First-principles data

PBE+D3(BJ) gives trigonal TiS2 (space group No. 164) an energy of formation of -1.4 eV per atom. Experimentally, it has a formation enthalpy of -407.1 kJ/mol (hexagonal, 298 K).
DFT (PBEsol) predicts that monoclinic W3V2 (110) (space group No. 12) (slab thickness = 4.1 Å) has a work function of 4.5 eV.
DFT (PBEsol) predicts that trigonal MgGeN2 (11-20) (space group No. 156) (slab thickness = 9.6 Å) has a computed band gap of 0.8 eV. As measured, MgGeN2 (Pna21) has a band gap of 4.28 eV (film, optical transmittance).
PBE0@PBE gives tetragonal LaNO4 (110) (space group No. 141) (slab thickness = 10.0 Å) a computed band gap of 6.1 eV.
DFT (PBE) gives rhombohedral Bi2Pt2HfBa (space group No. 160) a density of states within about 0.4 eV of the Fermi level of 0.315 states/eV per atom.
DFT (PBEsol) gives tetragonal Pt2CeSi2 (100) (space group No. 129) (slab thickness = 4.2 Å) a density of states within about 0.2 eV of the Fermi level of 1.716 states/eV per atom.
DFT (PBEsol) predicts that a neutral indium vacancy (V_In) (site 2 of 5) in orthorhombic In7Au4Sb (space group No. 38) (24-site supercell) has a mean outward shift of the defect site's first shell of neighbours of -0.055 Å and a largest shift of a host atom of 0.139 Å.
DFT (PBE) predicts that trigonal Mg6S3Te2Se (10-10) (space group No. 157) (slab thickness = 12.8 Å) has an electron affinity of 3.4 eV.
PBEsol+D3(BJ) gives the (110) surface of Na2HF (space group P4/mmm) (9.4 Å film) (remark: doubtful: it includes the strain energy of another functional's geometry) a surface energy of 0.5 J/m².
DFT (PBE) predicts that monoclinic Ag5Mg2 (001) (space group No. 12) (slab thickness = 19.8 Å) has a mean distance to the nearest neighbour of 2.875 Å, a distance between the film's outermost nuclei of 18.43 Å and a shortest distance between two atoms of 2.821 Å.
DFT (LDA) gives tetragonal MoWN (110) (space group No. 109) (slab thickness = 6.0 Å) a computed band gap of 0.0 eV.
DFT (PBE) gives rhombohedral Li6TeO6 (space group No. 148) a lattice constant a of 8.143 Å, a lattice constant c of 7.226 Å, a density of 3.184 g/cm³, a mean distance to the nearest neighbour of 1.943 Å and a shortest distance between two atoms of 1.941 Å. In the lab, it shows a = 7.92, c = 6.964 Å (diffraction).
PW91 gives rhombohedral GaInPSb (11-20) (space group No. 160) (slab thickness = 8.4 Å) an ionization potential of 4.7 eV.
PBE+D3(BJ) predicts that a 2D form of BiSbS3 has a mean electron mass of 0.16 electron masses.
RPBE+D3 predicts that the (010) surface of SnSiO4 (space group P21/c) (9.1 Å film) (remark: doubtful: it includes the strain energy of another functional's geometry) has a surface energy of 1.2 J/m².
GW (G₀W₀@PBE) gives tetragonal Ga2HgTe4 (space group No. 121) a computed band gap of 1.0 eV.
DFT (PBE) predicts that the (11-20) surface of Co2NiSi6 (space group P-3m1) (5.7 Å film) has a surface energy of 1.6 J/m².
DFT (PBEsol) gives trigonal AlIn2P2Sb (11-20) (space group No. 164) (slab thickness = 5.7 Å) a surface energy of 0.7 J/m².
hybrid DFT (HSE06) gives a 2D form of monoclinic NbBiS2Se2 (space group No. 6) (1 ML) (remark: doubtful: the step to a band edge, which was taken from another method's bands, may not hold here) a computed band gap of 0.7 eV.
DFT (LDA) gives a sheet of GaSe an ionization potential of 5.9 eV.
DFT (PBE) predicts that GaAl2P2As (space group P3m1) has a computed smallest direct gap of 1.688 eV.
DFT (LDA) gives cubic Na2S (space group No. 225) an energy of formation of -1.2 eV per atom. Experiment gives it a formation enthalpy of -364.8 kJ/mol (298 K).
DFT (PBEsol) gives tetragonal Zn2C (001) (space group No. 136) (slab thickness = 6.6 Å) a work function of 5.1 eV.
HSEsol gives nickel at the lithium position (Ni_Li) in rhombohedral NbTaLiNaO6 (space group No. 146) (1 out of 4) a computed widest gap near the Fermi level of 4.211 eV, a computed gap between filled and empty levels of 0.000 eV, a net spin moment of the cell of 1 μB and a largest spin moment on one atom of 1.597 μB.